ZrCoSn (P-62m): calculated and measured properties

Volume. Calculations give 17.04 Å³/atom with DFT-PBEsol, 17.71 Å³/atom with DFT-PBE, 17.46 Å³/atom with r2SCAN+rVV10, 17.63 Å³/atom with DFT-r2SCAN and 17.69 Å³/atom with PET-OMat-S (machine-learned potential). Measurements give 17.48 Å³/atom (diffraction).

Lattice constant a. Calculations give 7.083 Å with DFT-r2SCAN. In the lab it is 7.133 Å (diffraction).

Lattice constant c. Calculations give 3.609 Å with DFT-r2SCAN. Experiment gives 3.571 Å (diffraction).